{"formula": "NaLaTi2O6", "sg": "P4/mmm", "xc": "WC", "calculated band gap [eV]": 1.9}
{"formula": "Cd3SSeTe", "sg": "P3m1, No. 156", "xc": "r2SCAN", "calculated smallest direct gap [eV]": 0.337}
{"formula": "zinc-blende InP", "xc": "PBE", "bulk modulus [GPa]": 59, "measured": "bulk modulus 71 GPa (from measured elastic constants)"}
{"formula": "titanium iridium platinum silicide (Ti2IrPtSi4)", "sg": "Pm, No. 6", "case": "uniaxial strain ε = +0.5% along [010]", "xc": "PBE", "longest distance from Ti to its first shell of neighbours [Å]": 2.797, "mean transverse strain [%]": -0.169}